First-principles data

Ra2LaMoO6 (Fm-3m), -1% biaxial strain in the (001) plane / PET-MAD-S 1.6 (machine-learned potential) (remark: without LO-TO splitting) / highest-frequency Γ mode without LO–TO splitting 697 1/cm
TiTa₄ (R3̄m), -1.2% isotropic strain within the (0001) plane / PBEsol / calculated E_gap 0.00 eV
Cd₅ZnS₄Te₂ (Cm) / PBEsol / bulk elastic modulus 54 GPa
F (fluorine) (Fmmm), at 3 GPa / rVV10 (remark: doubtful: two programs disagree under rVV10) / calculated minimum vertical band gap 1.596 eV
3R-molybdenum diselenide, uniaxially strained by +0.5% along [11̄00] / GFN1-xTB (tight binding) / E_strained − E_unstrained 0.183 meV atom⁻¹ / uniaxial stress σ (positive in tension) 0.582 GPa
Hf₂ZrN (Cmmm), uniaxially strained by -1.2% along [010] / r2SCAN / length of lattice vector a 4.883 angstrom / b 8.971 angstrom / unit-cell parameter c 3.203 angstrom / density 10.94 g/cc / average distance from each atom to its closest neighbor 2.235 angstrom / minimum distance from N to its nearest neighbors 2.167 angstrom
Ga₂B₄N₃P₃ (C222) / PBEsol (remark: without LO-TO splitting) / highest-frequency Γ mode without LO–TO splitting 867 1/cm
NaHgPS₄ (I4̄) / r2SCAN / atomic volume 26.8 Å3/atom
Cs₄CuAg₃Po₄ (I4̄2m) / SCAN+rVV10 (remark: doubtful: it includes the strain energy of another functional's geometry) / mixing energy relative to CsAgPo and CsCuPo in the P4/nmm structure 5.544 meV atom⁻¹
ordered Ge₀.₅Si₀.₅C (P4̄m2) / PET-OMAD-S (machine-learned potential) / atomic volume 11.1 Å3/atom
Fe₄AlGe₃ (Im3̄m) / PBEsol+SOC / average DOS within approximately ±0.4 eV of the Fermi level 0.646 states/eV per atom / mixing energy relative to FeAl and FeGe in the Pm3̄m structure -41.71 meV atom⁻¹
La₂O₃ (lanthanum oxide) (Pnma) / HSE06 / calculated E_gap 3.86 eV [lab value: La2O3 (P-3m1): band gap = 5.5 eV (optical edge)]
half-Heusler HfCoBi / r²SCAN+rVV10 / atomic volume 19.2 Å3/atom
ZnAsP (I2₁2₁2₁) / LDA / harmonic mean of the directional hole effective masses 0.211 mₑ
Zr₂Bi (I4/mmm) / PBEsol / atomic volume 23.1 Å3/atom
K2PbHfTe4 (P2/m), at 2 GPa / r2SCAN / minimum optical phonon frequency ω_min at the Γ point (imaginary modes negative) 39.05 1/cm
Sr₂PtZn (Amm2) / MS-B86bl / average DOS within approximately ±0.2 eV of the Fermi level 0.556 states/eV per atom / mean magnitude of the group velocity on the Fermi surface 4.858 10⁵ m/s / energy relative to the R3m phase 45.66 meV atom⁻¹
Na₂Pb₂Se₃ (C2/m) / PET-OMat-S (machine-learned potential) / atomic volume 33.6 Å3/atom
SrRu₂GeAs (I4mm) / HSE06 (remark: without LO-TO splitting) / highest-frequency Γ mode without LO–TO splitting 288 1/cm
HgMoO₄ (mercury(II) molybdate) (C2/c), -2.4% isotropic strain within the (100) plane / r2SCAN / atomic volume 13.4 Å3/atom [lab value: unstrained HgMoO4 (C2/c): volume = 13.58 Å³/atom (diffraction)]
Ag₂LuGaSe₄ (I4̄) / PET-MAD-S 1.6 (machine-learned potential) / bulk elastic modulus 50 GPa
Sc4Al3 (P6/mmm) / r2SCAN / e-ph resistivity at room temperature (I ∥ ab) 42.90 μΩ·cm / 300 K lattice-scattering resistivity along c 57.67 μΩ·cm / λ 0.792 / electronic mean free path ℓ at room temperature 2.575 nm
MoCu₂ (P4/mmm) / MACE-MPA-0 (machine-learned potential) / atomic volume 18.3 Å3/atom
beta-NaFeO2-type zinc germanium nitride / PBEsol / orientationally averaged electronic relative permittivity εr,∞ 6.058 / n_avg (long-wavelength limit, mean over directions) 2.461 [lab value: ZnGeN2 (Pna21): refractive index = 2.34 (film, at 632.8 nm, in the basal plane, TM guided mode, assumed to be n_y)]